Within PBEsol+D3(BJ), C10H8N2 (space group P21/c) (at 1.5 GPa) is found to have a me* of 5.05 m_0.
AuBGeS4 (space group I-4) was studied in LDA, where its calculated lowest direct bandgap equals 1.419 eV.
Within r²SCAN, Al6N2P3As (space group P3m1) (at 8 GPa) is found to have a dilatation ΔV/V of -6.543 %.
Within r2SCAN+D3(BJ), CrS2 (space group Fmm2) (on the lattice of VS2) (remark: doubtful: the gap is so narrow that the bands may be crossed or inverted) is found to have a calculated E_gap of 0.0 eV.
Within GGA-PBEsol, TiNbMo2N4 (space group P-3m1) is found to have a calculated E_gap of 0.0 eV.
Within TM, CuBC4N4 (space group P-43m) (+2% biaxial strain in the (110) plane) is found to have a calculated lowest direct bandgap of 3.351 eV.
PtSn4 (space group P3121) was studied in r²SCAN, where its formation energy from the elements equals -0.2 eV/atom.
In the lab, HfSiO4 (I41/amd) shows a volume of 10.73 Å³/atom (diffraction). Within GGA-PBEsol, HfSiO4 (space group F-43m) is found to have a cell volume per atom of 23 Å³/atom.
Within PBE0, RbFeGaF6 (space group P312) (+2.4% shear strain between [0001] and [1-100]) (remark: doubtful: the cells may differ in a second way, such as a distortion that only some of them made, so their differences needn't come from the stated change) is found to have a calculated E_gap of 4.3 eV.
Within GGA-PBEsol, AgAu3O4 (space group P-1) (P-1 order with 43% unlike pairs) is found to have an electronic DOS in a window of about ±0.4 eV centered on the Fermi energy of 0.372 states/eV per atom and an E_rel (reference: P-1 ordering, 46% unlike pairs) of -0.556 meV atom⁻¹.
Heusler TiCu2Al (+1.2% biaxial strain in the (111) plane) was studied in HSE, where its calculated E_gap equals 0.0 eV.
Within HSE, TaNbPd6 (space group P-6m2) (+2% biaxial strain in the (11-20) plane, other dimensions held) is found to have a calculated E_gap of 0.0 eV.
Within AK13, C9H5N (space group P-1) is found to have a calculated E_gap of 3.2 eV.
Within r²SCAN, Sr3Mn2O7 (space group I4/mmm) is found to have a calculated gap between occupied and unoccupied bands at the sampled k-points (may overestimate the band gap, reported as 0 below 0.1 eV) of 0.84 eV.
Within LDA, MgPt2Ni (space group P4/mmm) (spins alternating (100) planes) is found to have a calculated E_gap of 0.0 eV.
ε-MoO3 (-1.5% biaxial strain in the (001) plane, other dimensions held) was studied in LDA, where its energy difference ΔE with respect to the unstrained lattice equals 6.453 meV atom⁻¹ and its average in-plane stress (tensile positive) equals -6.085 GPa.